DFT results

ZnCoAl4O8 (space group F-43m) was studied in r2SCAN+U, where its magnetic moment equals 0.0 μB per atom.

Mo4TcSi3 (space group I4/mcm) was studied in r2SCAN, where its calculated density equals 8.37 g/cm^3, its formation energy with respect to competing phases equals 14 meV atom⁻¹, its cohesive energy per atom equals 5.75 eV per atom and its density of states at the Fermi energy equals 0.74 per eV per atom.

Lu1 O1 P1 Zn1 (space group R3̄m, No. 166) (temperature: 300) was studied in Boltzmann equation in r2SCAN+rVV10, where its mean phonon thermal conductivity κph at 300 K calculated using r2SCAN with van der Waals corrections equals 6.9 W m⁻¹ K⁻¹, its minimum over directions of the lattice thermal conductivity κl at 300 K from r2SCAN Boltzmann transport equals 4.53 W m⁻¹ K⁻¹, its r2SCAN Boltzmann-transport lattice thermal conductivity anisotropy (highest/lowest direction) at 300 K equals 1.80, its mean ratio of phonon line width to phonon frequency at 300 K (DFT-BTE, r2SCAN) equals 1.79 % and its coherence fraction κC/(κP + κC) at 300 K from r2SCAN BTE calculations equals 2.49 %.

Within r2SCAN+rVV10, 2H-molybdenum disulfide (space group P6₃/mmc, No. 194) (temperature: 300) is found to have a lattice thermal conductivity along [001] at 300 K obtained by solving the BTE with r2SCAN force constants of 4.39 W m⁻¹ K⁻¹. When it is measured, the thermal conductivity is 4.75 W/(m K) (along c, 295 K, time-domain thermoreflectance).

Cd1 Si7 Sr4 (space group Fmm2, No. 42) was studied in linear response in r2SCAN, where its electron-phonon coupling constant λ equals 0.86.

Within r2SCAN, Co1 Ga3 O8 Zn2 (space group R3̄m, No. 166) is found to have a magnetic moment of 0.0 μB per atom.

Bi3 Ca1 Ge3 O24 Sb5 (space group P3, No. 143) was studied in r2SCAN, where its rigidity modulus equals 65 GPa and its Young's modulus of elasticity equals 167 GPa.

Within r2SCAN+rVV10, at 300 K with vibrations, ordered InSb₀.₂₅As₀.₇₅ (space group P4̄3m, No. 215) is found to have a vibrationally corrected r²SCAN volume at 300 K of 29.88 Å³/atom.

Within perturbation theory (r2SCAN), Cu1 Ga1 S1 Se1 (space group I2₁2₁2₁, No. 24) is found to have an optical dielectric constant (AMSET input) of 8.4.

Bi2 In1 (space group P6/mmm, No. 191) was studied in r2SCAN+rVV10, where its calculated energy band gap equals 0.0 eV.

C6 Li1 Si6 (space group P3m1, No. 156) was studied in r2SCAN, where its E_form equals -0.2 eV per atom.

Within r2SCAN, a (221) slab of Cu4 Si1 (space group P2₁3, No. 198) is found to have a surface formation energy of 1.5 J/m^2.